DFT results

| Compound | Symmetry | System | observed | Method | Remark | Result |
|---|---|---|---|---|---|---|
| rhombohedral YAlO₃ | R32 | - | YAlO3 (Pnma): longitudinal speed of sound 8.127 km/s (isotropic value from measured K); YAlO3 (perovskite structure, Pnma): transverse speed of sound 4.57 km/s (polycrystal) | MACE-MPA-0 (machine-learned potential) | - | elastic constant C44 68.87 GPa; Poisson's ratio (Hill average) 0.311; longitudinal speed of sound in a polycrystal 7.678 km/s; transverse speed of sound in a polycrystal 4.024 km/s; elastic Debye temperature 589.9 K |
| orthorhombic SnPbSi₂Ge₄ | Fmm2 | -3% (001) biaxial strain | - | rSCAN | - | density of states within about 0.2 eV of the Fermi level 0.028 states/eV per atom |
| δ′-NbN | - | initial structure: NiAs type | - | PBEsol | doubtful: it includes the strain energy of another functional's geometry | energy relative to the P63/mmc structure 136.8 meV/atom |
| Tl3TaSe4 | I-43m | - | - | RPBE | - | calculated band gap 2.2 eV |
| ZrSiC2 | P3m1 | P3m1 order with 12% unlike pairs | - | rSCAN | doubtful: it includes the strain energy of another functional's geometry | energy relative to the P63mc order -64.52 meV/atom |
| tetragonal ZrFeAuIn | P4mm | - | - | PET-OMat-S (machine-learned potential) | - | lowest optical phonon at the zone centre (negative if imaginary) 75.06 cm⁻¹ |
| β-CoGa | - | +3% (110) biaxial strain | - | PBEsol | without LO-TO splitting | top optical phonon 254 cm-1 |
| tetragonal Be₂RuPt | P4/mmm | at a pressure of 2 GPa | - | LDA | - | calculated band gap 0.0 eV |
| monoclinic AuAg₉InGe | Pm | lattice fixed to that of AuAg₉InSn | - | vdW-DF-cx | - | density of states within about 0.4 eV of the Fermi level 0.296 states/eV per atom |
| monoclinic Mg₄CdZnO₆ | P2/m | at a pressure of 16 GPa | - | HSE06@PBE | - | calculated smallest direct gap 4.790 eV |
| Sb₂Te₃ | - | 2D sheet, -0.5% in-plane biaxial strain | - | r2SCAN | - | electron affinity 3.9 eV |
| HfMoN2 | P-3m1 | +1% biaxial strain in the (11-20) plane | - | PBE | doubtful | mean Fermi velocity 3.363 10⁵ m/s |
| PbHgSeTe | R3m | - | - | PBEsol | - | volume 28 Å³/atom |
| rhombohedral BeZnS₂ | R3m | - | - | MACE-MPA-0 (machine-learned potential) | - | volume 17 Å³/atom |
| Sc2VN3 | P-3m1 | +2.4% uniaxial strain along [11-20] | - | PET-OMAD-S (machine-learned potential) | - | volume 10 Å³/atom |
| tetragonal MnFeCo₃Ni₃ | P4̄m2 | -3% biaxial strain in (001), no Poisson relaxation | - | PBEsol | - | calculated band gap 0.0 eV |
| monoclinic V₂CrTa₃C₆ | C2/m | +1.6% (100) biaxial strain | - | PBEsol | - | longest distance from Cr to its first shell of neighbours 2.137 Å; strain normal to the (100) plane -0.900 % |
| Sr3NbRu2O9 | Cmmm | +1% biaxial strain in the (001) plane | - | PBE | - | net moment 0.2 μB/atom |
| hexagonal TiReS₄ | P6̄m2 | at a pressure of 4 GPa | - | rev-vdW-DF2 | - | volume 17 Å³/atom |
| hexagonal ZrNbN₂ | P6̄m2 | +3% axial strain in the [112̄0] direction | - | PET-OMat-S (machine-learned potential) | without LO-TO splitting | top optical phonon 627 cm-1 |
| α-MoTe₂ | - | +2% (0001) biaxial strain | - | LDA | - | lowest optical phonon at the zone centre (negative if imaginary) 28.28 cm⁻¹ |
| Li3SbTe4 | P-43m | - | - | MACE-MPA-0+D3(BJ) (machine-learned potential) | - | shear modulus (Hill average) 2.53 GPa; Young's modulus (Hill average) 6.16 GPa; elastic constant C11 10.84 GPa; elastic constant C12 0.02 GPa; elastic constant C44 1.44 GPa; Poisson's ratio (Hill average) 0.217 |
| tetragonal SnP | - | - | - | PBE | - | density of states within about 0.2 eV of the Fermi level 0.260 states/eV per atom; mean Fermi velocity 13.07 10⁵ m/s |
| Na2O | Fm-3m | +4.5% shear strain between [001] and [110] | - | HSE06@PBE | - | calculated band gap 3.5 eV |